Computed values

Calculations on B2 Ba1 Se6 Si1 (#1) with r2SCAN yield an average volume per atom of 22.8 Å³/atom. Calculations on Co6 Pd1 Sc12 (#204) with r2SCAN yield an average volume per atom of 18.6 Å³/atom. Calculations on O5 Pu2 Te2 Ti2 (#139) with r2SCAN+rVV10 yield an average volume per atom of 17.8 Å³/atom. Calculations on Ga4 Mg1 Sr2 Zn3 (#115) with r2SCAN yield an average volume per atom of 21.0 Å³/atom. Calculations on Na3 S6 Sr2 Ta1 (#12) with r2SCAN yield an average volume per atom of 23.5 Å³/atom. Calculations on Ag1 Au1 Hf1 Zn1 (#216) with r2SCAN yield an average volume per atom of 17.2 Å³/atom. Calculations on TiNiPdSn (F-43m) with r2SCAN yield an average volume per atom of 15.3 Å³/atom. With r2SCAN, we obtain for Ag1 Mg1 Rh1 (#156) an average volume per atom of 15.7 Å³/atom. Calculations on Br6 K1 Np1 Tl2 (#14) with r2SCAN+U yield an average volume per atom of 37.4 Å³/atom. Calculations on Ag1 Pt1 Te4 (#12) with r2SCAN+rVV10 yield an average volume per atom of 25.6 Å³/atom. Calculations on La6As2PTe3 (C2/m) with r2SCAN+rVV10 yield an average volume per atom of 31.2 Å³/atom. Calculations on Mn3Co (Cmcm) with r2SCAN yield an average volume per atom of 12.9 Å³/atom. With r2SCAN+rVV10, we obtain for C5H5CuN4 (#29) an average volume per atom of 10.1 Å³/atom. Measurements on it find a volume of 10.84 Å³/atom (298 K, diffraction). Calculations on As2 Ce1 Li3 (#164) with r2SCAN yield an average volume per atom of 18.8 Å³/atom. Calculations on Cr1 Mo1 O4 (#15) with r2SCAN+U yield an average volume per atom of 12.0 Å³/atom. Calculations on Ca3 I8 Na2 (#12) with r2SCAN+rVV10 yield an average volume per atom of 39.1 Å³/atom.